Simulation summary

Compound & Space group & Case & Theory & Remark & Result & expt. \\
\hline
CsSbF$_4$ (cesium tetrafluoroantimonate(III)) & C2, monoclinic & - & SevenNet-0 (machine-learned potential) & - & volume 23 Å³ per atom & CsSbF4 (Pbam): volume = 20.03 Å³/atom (diffraction) \\
HgMgTe$_2$ & P3m1, trigonal & - & PET-OMat-S (machine-learned potential) & - & volume 36 Å³ per atom & - \\
delafossite LaCuO2 & R-3m & -0.8% biaxial strain in the (10-10) plane & r²SCAN+D4 & - & volume 18 Å³ per atom & unstrained LaCuO2 (R-3m): volume = 18.10 Å³/atom (diffraction) \\
rocksalt germanium selenide & Fm$\bar{3}$m, cubic & - & hybrid DFT (HSE06) & doubtful: it includes the strain energy of another functional's geometry & energy of formation -0.1 eV per atom & GeSe (Pnma): formation enthalpy = -50.3 kJ/mol (298.15 K) \\
Ba$_6$W$_3$O$_{14}$ & P3, trigonal & - & DFT (LDA) & - & density of states within about 0.4 eV of the Fermi level 0.585 states/eV per atom & - \\
InSb & Pmna & -3% uniaxial strain along [001] & DFT (LDA) & - & computed band gap 0.0 eV & unstrained InSb (sphalerite, F-43m): band gap = 0.17 eV (300 K, direct) \\
CuBiO2 & P63/mmc & - & MACE-MPA-0 (machine-learned potential) & without LO-TO splitting & top optical phonon 604 cm⁻¹ & - \\
TaCu$_8$ & I4/mmm, tetragonal & - & SevenNet-0 (machine-learned potential) & - & lowest optical phonon at the zone centre (negative if imaginary) 88.12 cm⁻¹ & - \\
PdPtNi2Si4 & P1 & - & DFT (r2SCAN) & - & volume 13 Å³ per atom & - \\
BiSbTe & Pnma, orthorhombic & - & vdW-DF2 & - & bulk modulus 16 GPa & - \\
YZnPb & P6$_3$/mmc, hexagonal & (11$\bar{2}$0) in-plane biaxial strain of -0.75% & WC & - & density of states within about 0.4 eV of the Fermi level 0.203 states/eV per atom & - \\
ZnSb$_2$ & P$\bar{3}$m1, trigonal & in the unit cell of CdSb$_2$ & r²SCAN+D4 & - & density of states within about 0.2 eV of the Fermi level 0.385 states/eV per atom; mean Fermi velocity 8.863 10⁵ m/s & - \\
Ti3MnPt12 & Im-3m & on the lattice of MnCr3Pt12 & DFT (r2SCAN) & - & density of states within about 0.4 eV of the Fermi level 0.457 states/eV per atom; spin polarisation near the Fermi level 6.43 %; shear modulus (Hill average) 117.1 GPa; Young's modulus (Hill average) 306.9 GPa; elastic constant C11 378.6 GPa; elastic constant C12 214.7 GPa & - \\
Nb (niobium) & Fm$\bar{3}$m, cubic & - & AM05 & - & density of states within about 0.2 eV of the Fermi level 1.469 states/eV per atom; mean Fermi velocity 5.222 10⁵ m/s & - \\
cinnabar-type mercury selenide & P3$_2$21, trigonal & shear strain of +2.4% between the [11$\bar{2}$0] and [1$\bar{1}$00] directions & r²SCAN+D3(BJ) & - & onset of strong absorption (10 per μm) 2.262 eV; reflectance at 589 nm 36.78 %; refractive index at 589 nm 4.073; extinction coefficient at 589 nm 0.194; refractive index at 193 nm 1.088; extinction coefficient at 193 nm 1.741 & unstrained HgSe (F-43m): refractive index = 3.46 (at 589 nm) \\
Mo$_3$Sb$_7$ (molybdenum antimonide) & Im$\bar{3}$m, cubic & under uniaxial strain of +2% in the [001] direction, other dimensions fixed & DFT (r2SCAN) & - & density of states within about 0.4 eV of the Fermi level 0.805 states/eV per atom; energy relative to the unstrained cell 4.434 meV/atom; uniaxial stress, positive in tension 3.202 GPa & - \\